Simulation summary

With GGA-PBE, we obtain for ZrHf3Si4 [Pm, No. 6] (-1.2% biaxial strain in the (001) plane) a cell length a of 5.207 Å, a lattice parameter b of 3.753 Å, a cell length c of 7.008 Å, a ρ of 8.960 g/cm3, a mean nearest-neighbor separation of 2.575 Å and a d_min(Zr–first shell) of 2.698 Å.

With PET-OMat-S (machine-learned potential), we obtain for HfTaNb2N4 [C2/m, No. 12] (+2% uniaxial strain along [100]) a volume of 11.3 Å^3/atom.

Calculations on HfTi3O8 [Cmmm, No. 65] with SevenNet-l3i5 (machine-learned potential) yield a volume of 11.2 Å^3/atom.

Calculations on a freestanding sheet of InCl3 (indium(III) chloride) (on the lattice of InBr3) with r²SCAN yield an ionization energy of 8.64 eV.

With GGA-PBEsol, we obtain for cristobalite-type boron phosphate (+0.8% biaxial strain in the (001) plane) an electron effective mass of 0.58 m_0.

With r²SCAN, we obtain for BaPd2Sb2 [P4/mmm, No. 123] a volume of 25.9 Å^3/atom.

With PET-OMat-S+D3(BJ) (machine-learned potential), we obtain for Cs2MnS2 [Ibam] a volume of 32.3 Å^3/atom. Measurements on it find a volume of 33.54 Å³/atom (diffraction).

Calculations on BAlNP [R3m, No. 160] with GGA-PBEsol yield a volume of 11.4 Å^3/atom.

With GGA-PBEsol, we obtain for In3GaSb2P2 [Cmm2, No. 35] a min. optical phonon freq. at Γ (imag. as negative) of 45.49 cm^-1.

Calculations on V2Rh3Ge [P6_3/mmc, No. 194] with GGA-PBE yield an E_f of -0.21 eV/atom.

Calculations on HfWSi4 [Amm2, No. 38] with GGA-PBE yield a volume of 15.3 Å^3/atom.

With GGA-PBEsol, we obtain for antiperovskite Li3OF [Pm-3m] a computed bandgap of 4.80 eV.

Calculations on CaCoCl5 [C2/c, No. 15] with PET-OMat-S (machine-learned potential) yield a volume of 23.8 Å^3/atom.

Calculations on CrMoO6 [P4/mmm, No. 123] (at 7.5 GPa) with GGA-PBE yield a volume of 12.6 Å^3/atom.

Calculations on ZrTiO4 [P-4m2] with PBE0 yield a computed minimum vertical band gap of 4.778 eV. When ZrTiO4 (alloy, Pbcn) is measured, the band gap is 3.65 eV (diffuse reflectance at room temperature).

Calculations on La3YO6 [Pm] (-1.5% biaxial strain in the (001) plane, other dimensions held) with GGA-PBEsol yield a computed bandgap of 3.72 eV.